Calculated properties

Calculations on a Ga substitutional on Al (Ga_{Al}) in rhombohedral AlInCdO4 (space group R3m, no. 160) (1 in 4) with vdW-DF2 (remark: doubtful: it includes the strain energy of another functional's geometry) yield a substitution energy of 3.37 eV. Calculations on a two-dimensional structure of hexagonal graphite (carbon) (1 layer) with LDA (remark: doubtful) yield an electron work function of 4.48 eV. Measurements on C (graphene, P63/mmc) find a work function of 4.6 eV (monolayer). With PBE, we obtain for triclinic ordered In0.4Al0.2Ga0.4As (space group P1, no. 1) a me* of 0.03 mₑ. Calculations on the (110) face of rutile (titanium dioxide) (6.4 Å film) with r2SCAN+rVV10 yield a valence band maximum below the vacuum level of 7.84 eV. Experiment gives it an ionisation energy of 8.2 eV ((110) face).